First-principles data

## BiSbTe₃ (R3m, rhombohedral), -4.5% uniaxial strain along [11-20]
PBE0 results
remark: doubtful: the step to a band edge, which was taken from another method's bands, may not hold here
computed lowest direct bandgap: 0.494 eV

## YScAlN₃ (P3m1, trigonal), on the lattice of YScGaN3
GGA-PBEsol results
elastic modulus C33: 387.4 GPa
elastic modulus C44: 113.2 GPa
Hill-averaged Poisson ratio: 0.255
v_L (polycrystal): 8.103 km/s
S-wave velocity of the polycrystalline material: 4.649 km/s
Θ_D (elastic): 679.3 K

## ZrCl₄ (P2/c, monoclinic), -2.4% biaxial strain in the (010) plane
PBE+D3(BJ) results
strain energy E_s: 3.437 meV atom⁻¹
mean biaxial stress (tension positive): -0.760 GPa

## Ge₃C (P-4m2, tetragonal)
LDA results
formation enthalpy: 0.56 eV per atom

## PbSi5N8 (R-3m)
MACE-MPA-0 (machine-learned potential) results
elastic modulus C44: 143.3 GPa

## Pd₅Al₃ (Pbam, orthorhombic), -3% biaxial strain in the (010) plane
PET-OMat-S (machine-learned potential) results
volume: 14.2 Å³/atom

## LaNiGa₂ (Cmmm, orthorhombic)
MACE-MPA-0 (machine-learned potential) results
volume: 20.1 Å³/atom

## anatase (TiO₂), +1.5% biaxial strain in the (100) plane
mBJ results
m_h* (harmonic average over directions): 1.991 m_0
experiment: unstrained TiO2 (anatase, I41/amd): hole mass 0.8 m_e

## monoclinic Ba₂BiTaO₆
WC results
computed lowest direct bandgap: 2.497 eV
experiment: Ba2BiTaO6 (R-3): band gap 3.2 eV (film, 40 nm, optical absorption)

## Al2AsSb (R3m), +3% shear strain between [1-100] and [0001]
PET-OMat-S+D3(BJ) (machine-learned potential) results
remark: without LO-TO splitting
highest optical phonon frequency at Γ: 365 cm-1

## CsYTi₂O₆ (P4/mmm, tetragonal), at 7.5 GPa
MACE-MPA-0 (machine-learned potential) results
volume: 12.0 Å³/atom

## PbZnHgTe₃ (Imm2, orthorhombic)
GGA-PBEsol results
unit-cell parameter a: 4.525 Å
lattice parameter b: 4.556 Å
unit-cell edge length c: 20.71 Å
density ρ: 6.659 g/cm^3
mean nearest-neighbour distance: 2.785 Å